At the HSE06 hybrid DFT level, MoNi<sub>6</sub>Zn (P4/mmm) shows a minimum optical phonon frequency ω<sub>min</sub> at the Γ point (imaginary modes negative) of 140.2 cm-1. According to DFT (PBEsol), ZrTi<sub>3</sub>N<sub>4</sub>O<sub>2</sub> (Cm) has a m<sub>h</sub>* (harmonic average over directions) of 0.351 m_e, a G<sub>H</sub> of 95.96 GPa, a Young's modulus E in the Hill approximation of 245.1 GPa, a highest Γ-point phonon frequency of the simulation cell of 701.8 cm-1, a VRH Poisson's ratio of 0.277 and a polycrystalline longitudinal sound velocity of 8.122 km/s. According to DFT (PBEsol), SrAg<sub>5</sub>Ga (I-4m2) has a second-order elastic constant C<sub>33</sub> of 148.0 GPa, a second-order elastic constant C<sub>44</sub> of 16.64 GPa, a VRH Poisson's ratio of 0.381, a polycrystalline longitudinal sound velocity of 3.536 km/s, a v<sub>t</sub> (polycrystal) of 1.549 km/s and a Θ<sub>D</sub> (elastic) of 194.2 K. At the SOGGA level, Ba<sub>4</sub>Sr<sub>2</sub>ZrO<sub>8</sub> (I4/mmm) (remark: doubtful) shows a m<sub>h</sub>* (harmonic average over directions) of 0.934 m_e. According to DFT-LDA, GePb2 (P3m1) has a computed band-gap energy of 0.00 eV. At the PET-OMat-S+D3(BJ) (machine-learned potential) level, La<sub>5</sub>AuS<sub>8</sub> (I-4) shows a minimum optical phonon frequency ω<sub>min</sub> at the Γ point (imaginary modes negative) of -43.22 cm-1. According to SCAN, Ga<sub>2</sub>AlPSb<sub>2</sub> (P3m1) (fixed Ga<sub>2</sub>AlPAs<sub>2</sub> cell) has a computed lowest direct band-gap energy E<sub>dir</sub> of 0.692 eV. At the MACE-MPA-0 (machine-learned potential) level, Nb<sub>3</sub>Ir<sub>2</sub>NiZnAl<sub>2</sub> (Amm2) (remark: without LO-TO splitting) shows a maximum zone-center phonon frequency (no LO-TO splitting) of 283 cm-1. At the SevenNet-0 (machine-learned potential) level, VNi2 (Cmcm) shows a ΔH<sub>f</sub> of -0.24 eV atom⁻¹. At the GAM level, Ga<sub>3</sub>AlAs<sub>3</sub>Sb (R3m) shows a G<sub>H</sub> of 35.08 GPa, a Young's modulus E in the Hill approximation of 85.19 GPa, a second-order elastic constant C<sub>11</sub> of 99.92 GPa, a second-order elastic constant C<sub>12</sub> of 27.65 GPa, a second-order elastic constant C<sub>13</sub> of 20.51 GPa and a second-order elastic constant C<sub>33</sub> of 110.2 GPa. According to BLYP, MoCo2 (Immm) (+3% biaxial strain in the (001) plane, other dimensions held) has a magnetic moment of 0.45 μB/atom. According to DFT (PBEsol), BaSr3AsGe3 (Pmm2) has a compression modulus of 38 GPa. At the AM05 level, Cu3In2Te2 (R-3m) (remark: doubtful: it includes the strain energy of another functional's geometry) shows a ΔH<sub>f</sub> of 0.02 eV atom⁻¹. According to optB86b-vdW, In<sub>2</sub>Al<sub>2</sub>P<sub>3</sub>As (R3m) ((0001) biaxial strain, ε = +3%) has a strain energy of 18.37 meV per atom and an average in-plane stress (tensile positive) of 3.953 GPa. According to PET-OMAD-S (machine-learned potential), B19 MoRh has a ΔH<sub>f</sub> of -0.22 eV atom⁻¹. According to HSE06 hybrid DFT, CuAgCoBr<sub>4</sub> (I-4) has a computed band-gap energy of 3.09 eV. According to r2SCAN meta-GGA, Cr<sub>2</sub>In (I4/mmm) (remark: without LO-TO splitting) has a maximum zone-center phonon frequency (no LO-TO splitting) of 352 cm-1. At the r2SCAN meta-GGA level, MgZn<sub>2</sub>S<sub>3</sub> (P3m1) (at p = 1 GPa) shows a ΔV/V of -1.338 %. According to MACE-MPA-0 (machine-learned potential), LuH<sub>2</sub>S<sub>2</sub>Cl (P2<sub>1</sub>/m) (remark: doubtful: it relaxed to a cell whose proportions differ from the given one's by over 8%) has a V/N of 17.7 Å^3/atom. Experiment gives unstrained ZnTe (zinc blende, F-43m) a highest zone-centre phonon of 177 cm⁻¹ (single crystal, 300 K, off-resonance Raman). At the DFT (PBEsol) level, hexagonal zinc telluride (P6<sub>3</sub>mc) ((10-10) biaxial strain, ε = -1.2%) (remark: without LO-TO splitting) shows a maximum zone-center phonon frequency (no LO-TO splitting) of 187 cm-1. At the r2SCAN meta-GGA level, LaNiSi (Fdd2) shows an electronic DOS in a window of about ±0.4 eV centered on the Fermi energy of 0.727 states/eV per atom. According to DFT-LDA, Ir<sub>2</sub>In<sub>2</sub>B (Immm) (at p = 3 GPa) has a V/N of 15.2 Å^3/atom. At the r2SCAN meta-GGA level, PbHgS<sub>2</sub> (P3m1) shows a ρ of 6.468 g/cm3, a mean nearest-neighbour distance of 2.647 angstrom, a unit cell dimension a of 4.219 angstrom, a length of lattice vector c of 15.71 angstrom and an average nearest-neighbor distance at the 4-coordinate Pb site of 2.864 angstrom. At the rVV10 level, Ga2Al2Te3S3 (Cm) shows a computed lowest direct band-gap energy E<sub>dir</sub> of 0.953 eV. At the HSE06 hybrid DFT level, InGa2Sn (Fm-3m) shows a Fermi velocity averaged over the Fermi surface of 8.008 10⁵ m/s. Experiment gives PtS (P42/mmc) a band gap of 0.64 eV (thermal gap). At the DFT-LDA level, tetragonal platinum monosulfide shows a computed band-gap energy of 0.34 eV. At the DFT-LDA level, K<sub>2</sub>Ti<sub>2</sub>F<sub>4</sub>BrCl<sub>3</sub> (I4mm) shows a magnetic moment of 0.17 μB/atom. At the DFT (PBEsol) level, CaPdH2 (R-3m) shows a computed lowest direct band-gap energy E<sub>dir</sub> of 0.385 eV. According to B3LYP, Ga<sub>2</sub>Al<sub>3</sub>PSb<sub>4</sub> (R3m) has a computed lowest direct band-gap energy E<sub>dir</sub> of 0.872 eV. According to r2SCAN+rVV10, Ba<sub>2</sub>TaMnO<sub>6</sub> (Fm-3m) (remark: not the ground state) has an electronic DOS in a window of about ±0.2 eV centered on the Fermi energy of 0.170 states/eV per atom, a spin polarization P close to the Fermi level of 100 % and a maximum local spin moment of 3.609 μ_B. At the PET-MAD-S 1.6 (machine-learned potential) level, Hg3Zn5S7Se (P3m1) shows a compression modulus of 64 GPa. At the r2SCAN meta-GGA level, FePt<sub>2</sub>Pd (P4/mmm) (remark: not the ground state) shows a ρ of 15.79 g/cm3, a mean nearest-neighbour distance of 2.670 angstrom, a unit cell dimension a of 2.739 angstrom, a length of lattice vector c of 7.742 angstrom and an average nearest-neighbor distance at the 12-coordinate Fe site of 2.678 angstrom.